Formula; Space group; measured; Functional; Volume per atom [Å3/atom]
U3BaK4O12; No. 148; U3BaK4O12 (Im-3m): volume = 16.59 Å³/atom (diffraction); r²SCAN+rVV10; 16.7
CdBeS2; F-43m; -; DFT-r2SCAN; 19.8
LuLaO2F2; No. 4; -; DFT-HSE06; 15.2
chalcopyrite BeGeP2; -; -; DFT-r2SCAN; 17.5
AuAgCs2Cl6; No. 2; AuAgCs2Cl6 (Fm-3m): volume = 28.53 Å³/atom (diffraction); r²SCAN+rVV10; 28.2
Ac3Li2NaP4; No. 166; -; r²SCAN+rVV10; 24.5
Ni5Rb2Se5; No. 71; -; DFT-r2SCAN; 22.2
Sr2AsF; No. 156; -; DFT-r2SCAN; 29.8
CsRbBa2Sb2; Pmn21; -; r²SCAN+rVV10; 46.0
RhF6; No. 229; -; DFT-r2SCAN; 18.5
CaCo2B2; Pnma; -; DFT-r2SCAN; 12.4
ScCaCsTe3; No. 63; -; DFT-PBE; 40.0
GaNaCs2As2; No. 72; -; HSEsol; 30.6
CuTmP2Se6; No. 159; -; DFT-PBE; 28.6
Sn4AuRb5; No. 9; -; DFT-r2SCAN; 47.0
CoZr3; No. 63; volume = 19.83 Å³/atom (diffraction); DFT (LDA); 18.4
AlNaH4; No. 63; AlNaH4 (I41/a): volume = 11.92 Å³/atom (diffraction); DFT-r2SCAN; 10.3
ZnRh2Nb; No. 225; -; DFT-PBE; 15.0
Ta2HgSe4; No. 44; -; r²SCAN+rVV10; 26.9
P4N2H4S4; No. 1; -; r²SCAN+D4; 17.3
CoNiLa2O6; No. 14; -; r²SCAN+U; 11.5
Ni2O5P; No. 141; -; r²SCAN+U; 10.4
SnHgNa2; No. 216; -; DFT-r2SCAN; 23.6
Ba2B6O11; Fdd2; -; DFT-r2SCAN; 10.9
Hf3Ir3PbBi2; Imm2; -; DFT-r2SCAN; 22.0
InTaRh2; No. 225; -; DFT-r2SCAN; 16.1
MgSn2F6; P21/c; -; DFT-r2SCAN; 18.6
Rb2SrO4; No. 122; -; DFT-r2SCAN; 19.0
WBaK2O5; No. 85; -; DFT-PBE; 17.5
TiCeGeH; No. 129; -; DFT-PBE; 16.9
Rb3Mn2Pd2F12; Pmm2; -; r²SCAN+U; 15.6
NiS3; No. 58; -; r²SCAN+rVV10; 16.4